Simulation summary

| Formula | Space group | Case | Theory | Remark | Result | experiment |
|---|---|---|---|---|---|---|
| trigonal AgYMg | P31m, no. 157 | substitutional Sr on the Y site, 1 in 9 | GGA-PBEsol | - | density of electronic states g(E) within roughly 0.4 eV on either side of the Fermi level 0.833 states/eV per atom | - |
| MoSi2-type AlAu₂ | - | (001) facet, 8.7 Å film | PW91 | - | work function φ 4.48 eV | - |
| HfO2 | P42/nmc | - | HSE06@PBE | - | computed Eg 6.36 eV | HfO2 (phase not stated): band gap 5.68 eV (approximate value) |
| hexagonal ZrN | P6₃/mmc, no. 194 | - | r²SCAN | doubtful: it includes the strain energy of another functional's geometry | E_f -1.94 eV per atom | ZrN (fcc metal lattice, Fm-3m): formation enthalpy -365.3 kJ/mol (298 K) |
| laurite (RuS₂) | - | - | HSE | - | computed Eg 1.77 eV | band gap 1.3 eV (pyrite, indirect, approximate, optical absorption) |
| tetragonal NiCoSi₄ | P4/mmm, no. 123 | - | GGA-PBEsol | - | volume 12.6 A^3/atom | - |
| cubic GaP | - | (110) facet, 3.9 Å film | HSE06@PBE | - | ionization potential 6.03 eV | ionisation energy 6.01 eV ((110) face) |
| rhombohedral NiCoO₂ | R-3m, no. 166 | - | GGA-PBE | - | cell parameter a 2.912 Å; cell parameter along the c axis 15.14 Å | - |
| Li2PNO2 | Cmc21 | Si substituting for P, 1 in 6 | GGA-PBEsol | - | substitution energy 1.30 eV | - |
| rhombohedral CdCl₂ | R-3m, no. 166 | sheet, 4 layers | PBE+D3(BJ) | - | mean nearest-neighbour (NN) spacing 2.657 Å; out-of-plane distance between the outermost atoms 20.52 Å; avg. interlayer spacing 5.871 Å | - |
| SiGe | Cm | (010) surface, 7.9 Å film, hydrogen-capped | HSEsol | - | computed Eg 1.80 eV | Si0.5Ge0.5 (alloy, amorphous): optical gap 1.45 eV (film, hydrogenated a-Si,Ge:H, about 50 at.% Ge, glow discharge, Tauc plot) |
| triclinic InAl₃Se₄ | P1, no. 1 | - | rVV10 | - | largest normal-mode wavenumber at the simulation cell's Brillouin-zone center 404.2 cm^-1 | - |
| trigonal Zn₃Mg₃TeSe₅ | P31m, no. 157 | - | revPBE | doubtful: it includes the strain energy of another functional's geometry | E_f -0.90 eV per atom | - |
| L12 AuPd3 | Pm-3m | (111) surface, 6.8 Å film | GGA-PBEsol | - | density of electronic states g(E) within roughly 0.2 eV on either side of the Fermi level 1.617 states/eV per atom | - |
| rhombohedral AlCuAg | R3m, no. 160 | - | GGA-PBE | - | computed Eg 0.00 eV | - |
| PbGeSi6C6Sn2 | Pm | sheet, 1 layer | MACE-MPA-0 (machine-learned potential) | doubtful: it includes the strain energy of another functional's geometry | E_f 0.24 eV per atom | - |
| trigonal AlGaNAs | P3m1, no. 156 | (11-20) facet, 5.3 Å film | GGA-PBEsol | - | surface formation energy 0.46 J/m^2 | - |
| monoclinic Al₃GaAs₄ | P2/m, no. 10 | neutral Al vacancy defect (site 1 of 3), 32-atom cell | WC | - | density of electronic states g(E) within roughly 0.4 eV on either side of the Fermi level 0.425 states/eV per atom | - |
| orthorhombic Zn₃SSe₂ | Cmc2₁, no. 36 | (100) facet, 11.7 Å film | r²SCAN | - | ionization potential 6.18 eV | - |
| half-Heusler SnCuMg | - | substitutional Cd on the Mg site, 1 in 8 | r²SCAN | - | cell parameter a 6.188 Å; mean distance between the dopant and its 4 nearest neighbours 2.693 Å; volumetric strain based on volume per atom 0.563 % | - |
| tetragonal TlPd₂Li | I4/mmm, no. 139 | substitutional In on the Tl site, 1 in 8 | GGA-PBE | - | cell parameter a 4.190 Å; cell parameter along the c axis 7.539 Å; mean distance between the dopant and its 12 nearest neighbours 2.842 Å; volumetric strain based on volume per atom -0.491 % | - |
| monoclinic Sc₆GaY₃N₁₀ | Pm, no. 6 | - | AM05 | doubtful: it includes the strain energy of another functional's geometry | excess enthalpy over a mechanical mixture of C2/m Y₂Sc₃N₅ and C2/m Ga₂Sc₃N₅ 21.70 meV atom⁻¹ | - |
| orthorhombic FeSbO₄ | Cmmm, no. 65 | neutral Fe vacancy defect, 24-atom cell, from the pure elements | GGA-PBEsol | doubtful | ΔEf 4.72 eV | - |
| hexagonal TaMoS₂Se₂ | P-6m2, no. 187 | - | PBE+D3(BJ) | - | cell parameter a 3.289 Å; cell parameter along the c axis 12.29 Å | - |